Simulation summary

We ran r2SCAN+rVV10 on joegoldsteinite (MnCr2S4) and found that its net magnetic moment is 0.86 μB/atom. As measured, it has a saturation moment per atom of 0.1857 μB (powder, 4.2 K, magnetisation).